SnGeSi22 in P1
functional: HSE06@PBE
calculated band gap Eg: 1.1 eV

2H-AlP
functional: optB88-vdW
calculated band gap Eg: 2.1 eV
experiment: AlP (F-43m): band gap = 2.45 eV (300 K, indirect)

bct In
functional: LDA (VWN)+SOC
calculated band gap Eg: 0.0 eV
experiment: band gap = 0 eV (a metal, no gap)

BiSbSeTe2 in C2/m, 2D sheet, N = 2 layers
functional: HSE06@PBE
calculated band gap Eg: 0.7 eV

orthorhombic BaCl2, (001) slab, 9.4 Å slab
functional: PBE0@PBE
calculated band gap Eg: 7.3 eV

Pb5SSe2Te2 in R3m
functional: PBEsol
calculated band gap Eg: 0.4 eV

CuPt-ordered GaP0.5As0.5, (11-20) slab, 9.8 Å slab
functional: PBEsol+D3(BJ)
calculated band gap Eg: 0.9 eV
experiment: bulk GaP0.5As0.5 (alloy, F-43m): band gap = 2.05 eV

Ga2AlN3 in Imm2, (010) slab, 4.7 Å slab
functional: PBE+D3(BJ)
calculated band gap Eg: 1.4 eV
experiment: Ga2AlN3 (alloy, P63mc): band gap = 4.09 eV (film, photoluminescence peak)

ZnPbNP in P3m1, (11-20) slab, 3.8 Å slab
functional: rVV10
calculated band gap Eg: 0.5 eV

LiErO2 in I41/amd
functional: PBE
remark: doubtful: the run may have ended in a false, metastable or unconverged electronic or spin state
calculated band gap Eg: 0.0 eV

ordered NbAs0.5P0.5 in Pc, (010) slab, 14.3 Å slab
functional: HSEsol
remark: doubtful: the step to a band edge, which was taken from another method's bands, may not hold here
calculated band gap Eg: 0.2 eV

GeBiSbSe4 in R3m
functional: HSEsol
remark: doubtful: the step to a band edge, which was taken from another method's bands, may not hold here
calculated band gap Eg: 0.3 eV

ordered HfS1.5Se0.5 in Cm, 2D sheet, N = 2 layers
functional: LDA
calculated band gap Eg: 0.6 eV

ZrSnO4 in I41/amd
functional: HSEsol
calculated band gap Eg: 4.0 eV

antifluorite Li2Te, (111) slab, 14.9 Å slab
functional: HSE06@PBE
calculated band gap Eg: 3.4 eV

GeO2 in C2221, (110) slab, 13.2 Å slab
functional: HSE06@PBE
calculated band gap Eg: 2.4 eV
experiment: bulk GeO2 (rutile, P42/mnm): band gap = 4.68 eV (10 K, optical absorption)

orthorhombic WP2
functional: revPBE
calculated band gap Eg: 0.0 eV
experiment: band gap = 0 eV (a metal, no gap)

FeTi2S4 in C2/m, (001) slab, 5.1 Å slab
functional: vdW-DF-C09
calculated band gap Eg: 0.0 eV

GeSi2N4 in P21/m, (010) slab, 7.4 Å slab
functional: HSE06
calculated band gap Eg: 2.2 eV

AgNO2 in Imm2
functional: r2SCAN+D3(BJ)
calculated band gap Eg: 1.3 eV

CdCl2 in R-3m, 2D sheet, N = 2 layers
functional: r2SCAN+D3(BJ)
calculated band gap Eg: 4.5 eV
experiment: bulk CdCl2 (R-3m): band gap = 6.4 eV (single crystal, near-normal-incidence reflectance)

HfSSe in P21/m, 2D sheet, N = 2 layers
functional: LDA (VWN)
calculated band gap Eg: 0.5 eV

SnPtS2Se2 in P2/m, 2D sheet, N = 2 layers
functional: HSE06@PBE
calculated band gap Eg: 1.8 eV

rock-salt NaI, (110) slab, 9.0 Å slab
functional: HSEsol
calculated band gap Eg: 4.3 eV
experiment: bulk NaI (Fm-3m): band gap = 5.9 eV

GaNbS2Se2 in Pm, 2D sheet, N = 2 layers
functional: HSE03
calculated band gap Eg: 0.2 eV

ordered Ga0.2Al0.8P in I-4, (100) slab, 17.3 Å slab
functional: HSE06@PBE
calculated band gap Eg: 1.5 eV

Au2SO4 in Fddd, sheet, 2 layers
functional: r2SCAN+D3(BJ)
calculated band gap Eg: 1.7 eV

Zr2CoP in P21/m, (010) surface, 7.3 Å film
functional: PBE
calculated band gap Eg: 0.0 eV

rock-salt SnSe in Fm-3m, (001) surface, 12.0 Å film
functional: PBE
calculated band gap Eg: 0.5 eV
experiment: bulk SnSe (orthorhombic layered (GeS type), Pnma): band gap = 0.8 eV (single crystal, 300 K, optical reflectance)

ordered Si0.5Ge0.5O2 in P21
functional: vdW-DF
calculated band gap Eg: 4.3 eV

WMoS2Se2 in Cm, 2D sheet, 1-layer slab
functional: PBE+D3(BJ)
calculated band gap Eg: 1.7 eV
experiment: WMoS2Se2 (alloy, P63/mmc): optical gap = 1.74 eV (nanostructure, UV-Vis absorbance)

ordered Sn0.5Ge0.5S2 in P2/m
functional: PBE0@PBE
calculated band gap Eg: 2.3 eV